Calculated properties

- PtNiGe2 [Pmn21], under uniaxial strain of -2% in the [010] direction: GGA-PBEsol N(E) within ~0.2 eV of EF 0.341 states/eV per atom, E_strain 2.483 meV/atom, uniaxial normal stress (compression negative) -2.511 GPa
- Hf2Ag [I4/mmm]: GGA-PBE cell volume per atom 20.8 Å3/atom
- MnCoO2 [I41/amd]: MACE-MPA-0 (machine-learned potential) (remark: without LO-TO splitting) top zone-centre optical mode 387 cm^-1
- Ba3HfTi2O9 [P4/mmm], under uniaxial strain of -1% in the [001] direction: MACE-MPA-0 (machine-learned potential) cell volume per atom 13.7 Å3/atom
- Cs2ThF6 [P-62m]: LAK cell volume per atom 19.4 Å3/atom
- Ac2ZnPb [Fm-3m]: GGA-PBEsol bulk elastic modulus 47 GPa
- W6HgSiSe6 [P-6]: GFN1-xTB (tight binding) (remark: without LO-TO splitting) top zone-centre optical mode 246 cm^-1
- ordered Ga0.5Al0.5P [P3m1]: r²SCAN bulk elastic modulus 89 GPa
- ZrW3C4 [R-3m]: SevenNet-l3i5 (machine-learned potential) (remark: without LO-TO splitting) top zone-centre optical mode 597 cm^-1
- RuFeBr6, ultrathin sheet, in-plane strain: +0.8%, biaxial: GGA-PBEsol (remark: doubtful) workfunction 5.77 eV
- ordered CsZnCl1.5Br1.5 [P-6m2], (10-10) plane strained biaxially by +2.4%, remaining dimensions unchanged: PBEsol+D3(BJ) E_strain 4.917 meV/atom, half-trace of the in-plane stress tensor (compression negative) 1.145 GPa
- ordered Ge0.75Si0.25 [P3m1], (0001) plane strained biaxially by +2.4%, remaining dimensions unchanged: GGA-PBEsol E_strain 14.06 meV/atom, half-trace of the in-plane stress tensor (compression negative) 4.066 GPa
- CdNiSi2O6 [C2/c]: GGA-PBE formation energy per atom -2.00 eV/atom
- ordered Mg0.75Zn0.25O [R-3m]: rigid-ion Morse (force field) energy difference ΔE with respect to the R3m phase -52.87 meV/atom
- Nb3MoSe8 [Pmm2], (010)-plane biaxial strain: +1.5%: rev-vdW-DF2 cell volume per atom 22.0 Å3/atom
- rutile-type ruthenia, (001)-plane biaxial strain: -2.4%: GGA-PBE N(E) within ~0.2 eV of EF 0.526 states/eV per atom
- ordered NiGe0.25Si0.75 [R3]: GGA-PBE lattice parameter a 6.434 Å, cell length c 8.014 Å, ρ 6.790 g/cm^3, mean nearest-neighbour distance 2.384 Å
- W3Pd2Si4 [C2/m]: GGA-PBE N(E) within ~0.2 eV of EF 0.583 states/eV per atom
- MnFeNi6 [P4/mmm], under uniaxial strain of +3% in the [001] direction: SevenNet-0 (machine-learned potential) cell volume per atom 11.2 Å3/atom
- Cu2AuIn [F-43m], at 8 GPa: GGA-PBEsol cell volume per atom 14.5 Å3/atom
- ordered Sn0.125Ge0.875 [P3m1]: DFT-LDA calculated band-gap energy 0.00 eV; vs expt.: Sn0.125Ge0.875 (alloy, Fd-3m): band gap 0.44 eV (film, 295 K, micro-photoluminescence peak of the direct band-edge emission)
- Hf2Mo2CN3 [P-6m2]: LAK (remark: doubtful: it includes the strain energy of another functional's geometry) formation energy per atom -0.73 eV/atom
- cubic perovskite KMgF3 [Pm-3m], +3.6% biaxial strain in the (001) plane: PBEsol+D3(BJ) min. optical phonon freq. at Γ (imag. as negative) 127.7 cm^-1, average electronic part of the relative permittivity 2.103, orientationally averaged refractive index in the long-wavelength limit 1.450, birefringence (ne − no) -0.006; vs expt.: unstrained KMgF3 (Pm-3m): electronic permittivity 1.85 (single crystal, infrared reflectivity at room temperature), refractive index 1.392 (at 589 nm)
- MgO [Fm-3m]: GGA-PBE harmonic mean of the directional hole effective masses 0.855 mₑ